Computed values

According to PBE+D3(BJ), NbMo3S7Se (P3m1) (+1% biaxial strain in the (0001) plane) has a volume of 18.2 A^3/atom. At the r2SCAN+rVV10 level, half-Heusler YNiBi (F-43m) shows a lowest q = 0 optical phonon frequency ν_opt (minus sign if imaginary) of 151.7 cm⁻¹. At the DFT (PBE) level, trigonal FeNi5 (P-3m1) ([0001] axis strained uniaxially by -1.2%) shows an a of 2.502 Å, a c-axis length of 12.11 Å, a ρ of 8.832 g/cm^3, an average nearest-neighbour interatomic distance of 2.478 Å, a shortest center-to-vertex distance in the Fe coordination polyhedron of 2.490 Å and a longest Fe–X distance (X = first-shell neighbor) of 2.502 Å. At the PET-OMat-S (machine-learned potential) level, monoclinic VPtS2Se2 (Pm) (remark: doubtful: it includes the strain energy of another functional's geometry) shows an E_form of -0.48 eV atom⁻¹. According to HSE06@PBE, rhombohedral Zn2SnGeO6 (R3) ([0001] axis strained uniaxially by +3%) has a calculated band gap of 3.01 eV. At the DFT (PBE) level, orthorhombic CaFeSn2O6 (Amm2) (under an applied pressure of 8 GPa) shows an average DOS within approximately ±0.2 eV of the Fermi level of 0.434 states/eV per atom, a near-E_F spin polarization of -98.37 % and a largest single-site spin moment (m_max) of 3.536 Bohr magnetons. At the DFT (PBEsol) level, monoclinic ordered In0.25Al0.75As (Cm) shows a shortest center-to-vertex distance in the In coordination polyhedron of 2.590 Å and a longest In–X distance (X = first-shell neighbor) of 2.625 Å. At the DFT-LDA level, monoclinic MnSbSe2I (C2/m) (FM state) shows a magnetization M of 1.00 μ_B/atom. According to DFT (PBE), monoclinic Li2VGaO4 (P2/m) has an average DOS within approximately ±0.2 eV of the Fermi level of 0.328 states/eV per atom, a near-E_F spin polarization of 100 % and a largest single-site spin moment (m_max) of 1.800 Bohr magnetons. At the Stillinger-Weber (force field) level, trigonal ordered HgS0.5Se0.5 (P3m1) ((0001) plane strained biaxially by -1%) shows a lowest q = 0 optical phonon frequency ν_opt (minus sign if imaginary) of 49.93 cm⁻¹. At the r2SCAN meta-GGA level, a two-dimensional structure of ZrSnSe4 shows an E_vac − E_F of 6.02 eV. According to DFT (PBEsol), monoclinic PdNi7Ge4Si4 (Pm) ([001] axis strained uniaxially by +0.8%) has a volume of 12.9 A^3/atom. At the WC level, FeBr2 (P42/mnm) (remark: not the ground state) shows a magnetization M of 1.33 μ_B/atom. Experiment gives FeBr2 (P-3m1) a saturation moment per atom of 1.416 μB (in a saturating field, 4.2 K, magnetization above the metamagnetic transition at 3.15 T). At the GFN1-xTB (tight binding) level, wurtzite InP (P63mc) (-0.8% uniaxial strain along [1-100]) shows a lowest q = 0 optical phonon frequency ν_opt (minus sign if imaginary) of 45.66 cm⁻¹. At the DFT (PBE) level, Ti4Si3Ge (P2/m) shows an E_form of -0.50 eV atom⁻¹. At the LAK level, trigonal Ce2YScO6 (P3m1) (under an applied pressure of 2 GPa) shows a largest single-site spin moment (m_max) of 0.988 Bohr magnetons. At the DFT (PBE) level, L12 Fe3Ge shows an incompressibility of 179 GPa. At the DFT (PBEsol) level, Si7C (P-43m) (+1.6% biaxial strain in the (111) plane, other dimensions held) shows an average DOS within approximately ±0.2 eV of the Fermi level of 0.061 states/eV per atom, an E_strain of 7.401 meV atom⁻¹ and an average in-plane normal stress (+ tensile, − compressive) of 4.163 GPa. According to DFT (PBE), rhombohedral MgBeZn2S4 (R3m) ([1-100] axis strained uniaxially by +1.2%) has a calculated smallest valence-to-conduction band gap at the same k-point of 2.728 eV. At the DFT (PBE) level, K2ZnSiSe4 (I-4) (on the lattice of K2CdSiSe4) shows an average nearest-neighbour interatomic distance of 2.643 Å and an average distance from the Zn site to its 4 nearest neighbors of 2.537 Å. According to HSE06@PBE, orthorhombic SiS2 (Ibam) (+2.4% biaxial strain in the (001) plane) has a calculated band gap of 3.82 eV. At the DFT (PBE) level, tetragonal CoNiAl2 (P4/mmm) ((110) plane strained biaxially by -3.6%) shows an out-of-plane strain normal to (110) of 6.457 %. According to AM05, orthorhombic Ag3Cu3Bi2 (Pmm2) has an average DOS within approximately ±0.2 eV of the Fermi level of 0.370 states/eV per atom. At the rev-vdW-DF2 level, monoclinic Ge2BiSb3Te8 (Pm) ((001) plane strained biaxially by -2.4%) shows an E_strain of 8.591 meV atom⁻¹ and an average in-plane normal stress (+ tensile, − compressive) of -1.733 GPa. At the EAM (force field) level, orthorhombic AgAl3 (Cmmm) ([010] axis strained uniaxially by -0.8%) shows a volume of 16.6 A^3/atom. According to r2SCAN meta-GGA, tetragonal NaAgSc2Te2Se2 (P4/mmm) (shear strain of +3.6% between the [110] and [001] directions) has an average nearest-neighbour interatomic distance of 2.859 Å, a shortest center-to-vertex distance in the Sc coordination polyhedron of 2.859 Å and a longest Sc–X distance (X = first-shell neighbor) of 2.938 Å. According to r2SCAN meta-GGA, orthorhombic Ba3Ti2ZrO9 (Cmmm) (-2.4% equibiaxial strain in (001), other strain components zero) (remark: doubtful) has a harmonic average of the effective mass of holes over crystal directions of 1.269 m₀ and an E_strain of 22.95 meV atom⁻¹. At the DFT-LDA level, monoclinic In2Al2S3Se (Pm) (+1.5% equibiaxial strain in (010), other strain components zero) shows a calculated band gap of 1.33 eV. At the DFT (PBE) level, a sheet of MoTiS2Te2 (remark: doubtful) shows an E_vac − E_F of 4.75 eV. According to HSE06 hybrid DFT, trigonal Sc2Ge2Te5 (P-3m1) ((0001) plane strained biaxially by +0.75%) has a calculated smallest valence-to-conduction band gap at the same k-point of 1.052 eV. According to r2SCAN meta-GGA, cubic TiSiO4 (titanium orthosilicate) (F-43m) (lattice parameters set to ZrSiO4 values) has a calculated smallest valence-to-conduction band gap at the same k-point of 3.875 eV. According to BLYP, rhombohedral LiCa3MgB3N6 (R-3m) (+3.6% equibiaxial strain in (0001), other strain components zero) has an E_strain of 20.83 meV atom⁻¹ and an average in-plane normal stress (+ tensile, − compressive) of 6.684 GPa.